Crystal, Space group, Case, Theory, Remark, Result, observed
Fe₇Pb, No. 139, -, DFT-PBEsol, -, volume 12.4 Å³ per atom, -
Sn₂TiPtSe₈, No. 10, at 2 GPa, rev-vdW-DF2, -, computed band gap 0.00 eV, -
CsHI₂, No. 140, -1% uniaxial strain along [100], DFT (LDA), -, mean electron mass 0.70 electron masses, -
HZn₂PO₅, No. 2, -, DFT-r2SCAN, -, hole mass (harmonic mean over directions) 3.056 m_e, -
holmium monoselenide, No. 139, +2% uniaxial strain along [100], DFT-PBEsol, doubtful, "density of states within about 0.4 eV of the Fermi level 2.607 states/eV per atom; energy relative to the unstrained cell 15.37 meV/atom; uniaxial stress, positive in tension 1.753 GPa", -
Ga₈Si₃GeO₄, No. 5, +3% biaxial strain in the (100) plane, DFT-r2SCAN, -, computed band gap 0.00 eV, -
C4H7BrINO2, Cc, -, DFT-r2SCAN, -, energy of formation -0.40 eV per atom, -
molybdenum diselenide, No. 166, -, TASK, -, density of states within about 0.2 eV of the Fermi level 0.319 states/eV per atom, -
theta-MnN, I4/mmm, -, DFT-HSE06, -, density of states within about 0.4 eV of the Fermi level 0.181 states/eV per atom; largest spin moment on one atom 3.862 μB, "MnN (θ, tetragonally distorted rocksalt, I4/mmm): ordered moment 3.3 μB (for Mn, 298 K, neutron powder diffraction)"
Sc₃Ir₄Zn, No. 166, -, WC, -, computed band gap 0.00 eV, -
post-perovskite magnesium metagermanate, No. 63, -0.5% biaxial strain in the (001) plane, DFT-r2SCAN, -, mean electron mass 0.31 electron masses, -
Ca₅PdAg₄, No. 123, -, r2SCAN+SOC, -, volume 24.3 Å³ per atom, -
Mg2Si, Fm-3m, -, PET-OMat-S (machine-learned potential), without LO-TO splitting, top optical phonon 277 cm⁻¹, highest zone-centre phonon 267 cm⁻¹ (at 300 K)
Y2AuMg, Fm-3m, -1% biaxial strain in the (111) plane, DFT-PBEsol, -, volume 23.6 Å³ per atom, -
Au₄In₃Sn₃Sb₂, No. 160, -, DFT-r2SCAN, -, density of states within about 0.4 eV of the Fermi level 0.409 states/eV per atom, -
InSbS₂, No. 12, -, DFT-PBEsol, -, energy of formation -0.38 eV per atom, -
PbMgSn2S4, Cmmm, -, DFT-HSE06, -, energy of formation -0.64 eV per atom, -
CsY₂H₇, No. 65, -, DFT-PBEsol, -, hole mass (harmonic mean over directions) 0.601 m_e, -
CsCrTe₂, No. 160, +0.5% biaxial strain in the (0001) plane, DFT-HSE06, -, largest spin moment on one atom 3.366 μB, -
cubic cesium silver bismuth bromide, -, +1.2% biaxial strain in the (001) plane, DFT-PBEsol, -, volume 35.5 Å³ per atom, -
hexagonal close-packed lutetium, -, "+1.5% uniaxial strain along [11-20], other dimensions held", r2SCAN+rVV10, -, density of states within about 0.2 eV of the Fermi level 1.654 states/eV per atom; mean Fermi velocity 3.027 10⁵ m/s, -
LaFe₂Pb, No. 194, -, DFT-HSE06, -, computed band gap 0.00 eV, -
SrRhO₆Br, No. 149, -, MACE-MPA-0+D3(BJ) (machine-learned potential), -, shear modulus (Hill average) 29.70 GPa; Young's modulus (Hill average) 77.10 GPa; elastic constant C11 137.5 GPa; elastic constant C12 59.02 GPa; elastic constant C13 35.54 GPa; elastic constant C33 74.54 GPa, -
TiAl₇, No. 225, -, DFT-PBEsol, doubtful, shear modulus (Hill average) 36.96 GPa; Young's modulus (Hill average) 98.21 GPa; elastic constant C44 40.14 GPa; Poisson's ratio (Hill average) 0.329; longitudinal speed of sound in a polycrystal 6.851 km/s; transverse speed of sound in a polycrystal 3.462 km/s, -
MgIn₂SnN₄, No. 121, -, DFT-PBEsol, -, elastic Debye temperature 412.8 K, -
Ba3As2S8, P-3m1, "+1.5% biaxial strain in the (0001) plane, other dimensions held", DFT-PBEsol, -, mean electron mass 0.37 electron masses, -
CClN, No. 59, at 1.5 GPa, HSE06+D3, doubtful, hole mass (harmonic mean over directions) 3.649 m_e, -
MgCoIrSn, No. 216, +1.5% biaxial strain in the (110) plane, HLE17, -, net moment 0.28 μB per atom, -
Eu3Bi2, R-3c, -, TASK, -, net moment 4.20 μB per atom, -
scrutinyite-type tin dioxide, -, -1.5% biaxial strain in the (100) plane, DFT-r2SCAN, -, lattice constant a 4.822 Å; lattice constant b 5.667 Å; lattice constant c 5.169 Å; density 7.087 g/cm³; mean distance to the nearest neighbour 2.029 Å; shortest distance from Sn to its first shell of neighbours 2.029 Å, "SnO2 (Pbcn): a = 4.714, b = 5.727, c = 5.214 Å (powder, X-ray diffraction, on the paper's own axes); unstrained SnO2 (cassiterite, P42/mnm): density 7 g/cm³ (synthetic)"
MgPbZn2Se2S2, Cm, -, HISS+SOC, -, mean electron mass 0.27 electron masses, -
Ni₄VSi₃, No. 35, -, OFR2, -, energy of formation -0.32 eV per atom, -